At the r2SCAN meta-GGA level, trigonal Ni2Ga3 [P-3m1] shows a calculated bandgap of 0.00 eV.
At the HSE06 hybrid DFT level, Ba2V2O7 [C2/m] shows a calculated bandgap of 4.88 eV. As measured, Ba2V2O7 (P-1) has a band gap of 3.09 eV (powder, UV-visible absorption edge).
At the r2SCAN meta-GGA level, tetragonal DyNi10Si2 [P4/nmm] (remark: 4f levels left out) shows a calculated bandgap of 0.00 eV.
At the HSE06 hybrid DFT level, orthorhombic LaGdZr2O7 [Imma] shows a calculated bandgap of 5.09 eV.
At the r2SCAN+U level, Fe3(PO4)2(OH)3 [Pbcn] shows a calculated bandgap of 2.45 eV.
At the HSE06 hybrid DFT level, Fe3Cr2Si3O12 [Cc] shows a calculated bandgap of 3.77 eV.
At the HSE06 hybrid DFT level, monoclinic CuSnTeO6 [C2/c] shows a calculated bandgap of 3.35 eV.
At the HSE06 hybrid DFT level, orthorhombic Cu2NiTe4 [Imma] shows a calculated bandgap of 0.00 eV.
At the r2SCAN+rVV10 level, tetragonal stannous selenide [I4/m] shows a calculated bandgap of 1.00 eV. When SnSe (orthorhombic distorted rocksalt) is measured, the band gap is 0.9 eV.
According to HSE06 hybrid DFT, monoclinic La6CSe5 [C2/m] has a calculated bandgap of 0.00 eV.
According to HSE06 hybrid DFT, CuAlCr4Te8 [F-43m] has a calculated bandgap of 0.72 eV.
At the HSE06 hybrid DFT level, tetragonal LiFeAlF6 [P42nm] shows a calculated bandgap of 4.41 eV.